Simulation summary

the titanium tantalum aluminum carbide TiTa8AlC6 (P-6m2) was studied in PET-OMat-S (machine-learned potential) (remark: without LO-TO splitting), where its highest phonon wavenumber at q = 0 (without LO–TO splitting) equals 688 cm⁻¹. Within MACE-MPA-0 (machine-learned potential), the barium lead hafnium oxide BaPbHf2O6 (P4/mmm) (remark: without LO-TO splitting) is found to have a highest phonon wavenumber at q = 0 (without LO–TO splitting) of 737 cm⁻¹. Within PET-MAD-S 1.6 (machine-learned potential), SiSn (Pmma) (-0.75% biaxial strain in the (001) plane) (remark: without LO-TO splitting) is found to have a highest phonon wavenumber at q = 0 (without LO–TO splitting) of 437 cm⁻¹. Nb2Se8I (I422) was studied in PET-OMat-S (machine-learned potential) (remark: without LO-TO splitting), where its highest phonon wavenumber at q = 0 (without LO–TO splitting) equals 298 cm⁻¹. the indium sulfide InS (P63/mmc) (on the lattice of InSe) was studied in PBE+D3(BJ) (remark: without LO-TO splitting), where its highest phonon wavenumber at q = 0 (without LO–TO splitting) equals 260 cm⁻¹. In experiments on unstrained InS (Pnnm), the highest zone-centre phonon is 317.6 cm⁻¹ (single crystal, 300 K, Raman scattering). Within DFT-LDA, MnCo2 (P-3m1) (at 7.5 GPa) (remark: without LO-TO splitting) is found to have a highest phonon wavenumber at q = 0 (without LO–TO splitting) of 338 cm⁻¹. SnSiO4 (Cmmm) was studied in rigid-ion Morse (force field) (remark: without LO-TO splitting), where its highest phonon wavenumber at q = 0 (without LO–TO splitting) equals 939 cm⁻¹. alpha-TiNBr (Pmmn) (-4.5% uniaxial strain along [001]) was studied in PBE+D3(BJ) (remark: without LO-TO splitting), where its highest phonon wavenumber at q = 0 (without LO–TO splitting) equals 635 cm⁻¹. Within PET-OMat-S (machine-learned potential), rock-salt CdTe (Fm-3m) (remark: without LO-TO splitting) is found to have a highest phonon wavenumber at q = 0 (without LO–TO splitting) of 66 cm⁻¹. As measured, CdTe (F-43m) has a highest zone-centre phonon of 141 cm⁻¹ (Raman scattering). Within CHGNet 0.3.0 (machine-learned potential), the potassium ruthenium tin oxide KRuSn2O6 (P4/mmm) (remark: without LO-TO splitting) is found to have a highest phonon wavenumber at q = 0 (without LO–TO splitting) of 849 cm⁻¹. BaSrTiSnO6 (Pmmm) (at 5 GPa) was studied in PET-OMat-S+D3(BJ) (machine-learned potential) (remark: without LO-TO splitting), where its highest phonon wavenumber at q = 0 (without LO–TO splitting) equals 787 cm⁻¹. Li2AgAl (F-43m) was studied in PET-MAD-S 1.6 (machine-learned potential) (remark: without LO-TO splitting), where its highest phonon wavenumber at q = 0 (without LO–TO splitting) equals 402 cm⁻¹. ordered AlP0.25As0.75 (R3m) was studied in GFN1-xTB (tight binding) (remark: without LO-TO splitting), where its highest phonon wavenumber at q = 0 (without LO–TO splitting) equals 414 cm⁻¹. the sodium gallium sulfide NaGaS2 (I4/mcm) was studied in r2SCAN meta-GGA (remark: without LO-TO splitting), where its highest phonon wavenumber at q = 0 (without LO–TO splitting) equals 408 cm⁻¹. Within DFT (PBEsol), the yttrium aluminum oxide YAlO3 (R-3c) (+0.5% biaxial strain in the (0001) plane) (remark: without LO-TO splitting) is found to have a highest phonon wavenumber at q = 0 (without LO–TO splitting) of 754 cm⁻¹. Within PBE+D3(BJ), the lead tin oxide PbSnO2 (P4/nmm) (remark: without LO-TO splitting) is found to have a highest phonon wavenumber at q = 0 (without LO–TO splitting) of 482 cm⁻¹.